compound & space group & theory & volume [A^3/atom] & experiment \\
\hline
PbBiS$_2$F & #129 & optB86b-vdW & 23 & - \\
SnVO$_4$ & #65 & r2SCAN+U & 11 & - \\
Sr2BiScO6 & P21/c & r2SCAN & 14 & - \\
Cs$_2$S (caesium sulfide) & #62 & r2SCAN+U+rVV10 & 39 & volume = 39.93 Å³/atom (diffraction) \\
tetragonal double perovskite Sr$_2$CaWO$_6$ & - & r2SCAN & 14 & Sr2CaWO6 (P21/c): volume = 13.84 Å³/atom (293 K, diffraction) \\
scheelite-type barium tungstate & - & r2SCAN & 17 & - \\
Ca$_3$SnF$_2$ & #63 & r2SCAN & 23 & - \\
AgSbSe & #62 & r2SCAN+rVV10 & 29 & - \\
Cs$_2$TeS$_2$ & #36 & r2SCAN+rVV10 & 36 & - \\
Hg2WO4 & C2/c & HSE06 & 17 & - \\
γ′-tetrairon nitride & - & r2SCAN & 11 & Fe4N (P-43m): volume = 10.89 Å³/atom (diffraction) \\
BaCo$_2$N$_2$ & #140 & r2SCAN+rVV10 & 16 & - \\